Simulation summary

TPSSh predicts that tetragonal PbTiO3 in No. 99 ((110) plane strained biaxially by +2%) has a theoretical smallest direct gap of 3.658 eV. RS-DDH predicts that trigonal Cd4HgZnSe6 in No. 156 has a theoretical smallest direct gap of 1.066 eV. WC predicts that rhombohedral KIBr2 in No. 166 has a theoretical smallest direct gap of 1.891 eV. hybrid DFT (HSE06) predicts that half-Heusler HfPdSn in F-43m has a theoretical smallest direct gap of 1.778 eV. hybrid DFT (HSE06) gives Mg3SSe2 in Immm a theoretical smallest direct gap of 2.914 eV. hybrid DFT (HSE06) gives cubic Cs2O in No. 225 (fixed Rb2O cell) a theoretical smallest direct gap of 3.082 eV. As measured, unstrained Cs2O (R-3m) has a smallest direct gap of 2.2 eV (powder, 4.2 K, optical absorption). hybrid DFT (HSE06) gives YScIn2N4 in C2/m a theoretical smallest direct gap of 3.136 eV. DFT-PBEsol gives tetragonal MgInBr2Cl in No. 123 (+2% [110] uniaxial strain) a theoretical smallest direct gap of 2.566 eV. mBEEF gives tetragonal GaAl2Sb3 in No. 119 a theoretical smallest direct gap of 1.065 eV. hybrid DFT (HSE06) predicts that monoclinic Li2AlRhO4 in No. 10 has a theoretical smallest direct gap of 3.643 eV. hybrid DFT (HSE06) predicts that orthorhombic B2NP in No. 31 has a theoretical smallest direct gap of 1.734 eV. B1WC gives orthorhombic Ca2PtO4 in No. 65 a theoretical smallest direct gap of 3.265 eV. hybrid DFT (HSE06) gives hexagonal LuInS2 in No. 194 (fixed ScInS2 cell) a theoretical smallest direct gap of 2.264 eV. GW (G0W0@HSE06) gives orthorhombic ordered In0.75Al0.25As in No. 25 a theoretical smallest direct gap of 1.001 eV. DFT (r2SCAN) predicts that tetragonal AgCuAl2Se4 in No. 82 has a theoretical smallest direct gap of 1.479 eV. DFT (r2SCAN) predicts that monoclinic Bi2Si2O7 in No. 12 has a theoretical smallest direct gap of 2.799 eV. LC-ωPBE predicts that tetragonal PbS2 in No. 140 has a theoretical smallest direct gap of 6.013 eV. HSE06+D3(BJ) predicts that Zr2Sn2PtS10 in P-3m1 (at 1 GPa) has a theoretical smallest direct gap of 1.791 eV. LC-ωPBE predicts that tetragonal SnSi2Ge3 in No. 119 (-1% [001] uniaxial strain) has a theoretical smallest direct gap of 5.064 eV. WC gives rhombohedral Y2SH4 in No. 166 a theoretical smallest direct gap of 1.123 eV. DFT (r2SCAN) predicts that orthorhombic ordered Ge0.25Si0.75 in No. 63 ((001) plane strained biaxially by -2.25%) has a theoretical smallest direct gap of 0.386 eV. WC predicts that cubic K3SH in No. 221 has a theoretical smallest direct gap of 3.124 eV. hybrid DFT (HSE06) gives tetragonal Cu2ZnCl4 in No. 111 a theoretical smallest direct gap of 3.123 eV. DFT (r2SCAN) predicts that tetragonal ZrO2 (-2% [001] uniaxial strain) has a theoretical smallest direct gap of 4.509 eV. In the lab, ZrO2 (tetragonal, P42/nmc) shows a smallest direct gap of 5.87 eV (film, nanostructure, 5 nm layers in Al2O3 nanolaminate, Al2O3 absorption subtracted, optical transmission and reflection). hybrid DFT (HSE06) gives Cu2InGaTe4 in I-42m (+1.5% biaxial strain in the (001) plane) a theoretical smallest direct gap of 0.693 eV, an energy relative to the unstrained cell of 2.658 meV/atom and a mean in-plane stress, positive in tension of 0.959 GPa. Measurements on Cu2InGaTe4 (alloy, I-42d) find a band gap of 1.27 eV (film, optical absorption). HISS gives Ag2ZnSiS4 in Pc a theoretical smallest direct gap of 3.689 eV. When it is measured, the band gap is 3.28 eV (monoclinic, direct). hybrid DFT (HSE06) predicts that NaGaH4 in F-43m has a theoretical smallest direct gap of 5.788 eV and a hole mass (harmonic mean over directions) of 0.828 m_e. evGW@r2SCAN predicts that monoclinic Tl3TeBr in No. 12 ((100) plane strained biaxially by +1.5%) has a theoretical smallest direct gap of 1.393 eV. PBEsol0 gives Cl in P21/c a theoretical smallest direct gap of 4.198 eV. DFT (r2SCAN) gives tetragonal Be2Hg2ZnS5 in No. 119 a theoretical smallest direct gap of 1.424 eV. hybrid DFT (HSE06) gives cubic LiZrRhGe in No. 216 a theoretical smallest direct gap of 2.595 eV. ωB97X gives Li2TeIBr5 in Cm a theoretical smallest direct gap of 6.719 eV.